Computed values

When Zr₂InN MAX phase is calculated with r2SCAN, the phonon-limited resistivity at 300 K along the most conductive direction (r2SCAN) is 29.59 μΩ-cm.
We ran r2SCAN on the (211) face of Na-Mg-Sn compound NaMg₄Sn₂ in P4₂/mnm, #136 and found that its specific surface energy is 0.6 J m⁻².
When the (0001) face of sodium gallium germanide (Na₆GaGe₂) in R3̄m, #166 is calculated with r2SCAN+rVV10, the specific surface energy is 0.4 J m⁻².
We ran r2SCAN on the Np-Rh-Zn compound NpRh₄Zn₃ in P4/mmm, #123 and found that its second-highest principal plasma energy divided by the highest is 1, its solar absorptivity of a planar surface is 44 %, its daylight transmittance at a film thickness of 200 nm is 0.00 %, its localised surface plasmon Q factor (−ε1/ε2) for 555 nm light is 0.00, its reflectance at 555 nm is 49 % and its reflectance difference between polarizations at 555 nm is 2 points.
When Ga2SeS in P-3m1 is calculated with r2SCAN, the r2SCAN high-frequency relative permittivity is 6.29. When Ga2SeS (alloy, P63/mmc) is measured, the electronic permittivity is 6.21 (single-oscillator fit of optical refractive index).
When manganese palladium antimonide (MnPdSb₆) in C2/m, #12 is calculated with r2SCAN, the density is 6.89 g/cm^3, the E_hull (compound itself excluded from the hull) is 22 meV atom⁻¹, the E_coh is 2.99 eV per atom and the density of states at the Fermi level is 0.43 per eV per atom.
We ran r2SCAN on ScHfPt6 in P63/mmc and found that its second-highest principal plasma energy divided by the highest is 0.93, its solar absorptivity of a planar surface is 46 %, its daylight transmittance at a film thickness of 200 nm is 0.00 %, its localised surface plasmon Q factor (−ε1/ε2) for 555 nm light is 0.00, its reflectance at 555 nm is 54 % and its reflectance difference between polarizations at 555 nm is 1 points.
When PtGeS in Pca21 is calculated with r2SCAN, the G-modulus is 86 GPa and the Young modulus is 217 GPa.
When Ni5Cu6 in C2/m is calculated with r2SCAN, the G-modulus is 75 GPa and the Young modulus is 198 GPa.
We ran HSE06 on lutetium molybdenum oxide (Lu₂Mo₄O₁₅) in P2₁/c, #14 and found that its computed min. direct gap is 5.01 eV, its density is 4.88 g/cm^3 and its E_hull (compound itself excluded from the hull) is 21 meV atom⁻¹.
We ran r2SCAN+U on strontium nickel fluoride (SrNi₂F₆) in P3̄1m, #162 and found that its bulk modulus B0 is 79 GPa.
When normal spinel MgAl₂O₄ is calculated with Boltzmann equation in the hybrid HSE06, the coherence (tunnelling) conductivity normalised to total κL at 300 K (HSE06 + BTE) is 3.47 %, the lattice thermal conductivity anisotropy ratio κ_max/κ_min at 300 K (BTE, HSE06) is 1.00, the lowest principal lattice thermal conductivity (LTC) at 300 K from an HSE06 phonon BTE calculation is 36.10 W/(m·K), the average phonon linewidth as a percentage of frequency at 300 K from a BTE calculation at the HSE06 level is 0.79 % and the average lattice thermal conductivity at 300 K (HSE06) is 36.1 W/(m·K). In the lab, it shows a thermal conductivity of 0.15 W/(cm K), or 15 W/(m K) (spinel, single crystal, 298 K).
When rhombohedral LaGaO3 in R-3c (carriers: electrons) is calculated with HSE06, the smallest HSE06 direct gap between the first and second conduction bands near the band edge (up to 5 eV) is 0.57 eV.
We ran r2SCAN+U on thulium copper oxide (Tm₂CuO₄) in Cmce, #64 and found that its heat of formation is -3.1 eV per atom.
We ran r2SCAN on Mg3Rh4B2 in P2/m and found that its electron-phonon resistivity at 300 K along the direction of highest conductivity is 14.03 μΩ-cm.
We ran HSE06 on perovskite LaLuO₃ and found that its static dielectric constant κ is 32. Measurements on it find a static permittivity of 22 (perovskite, single crystal).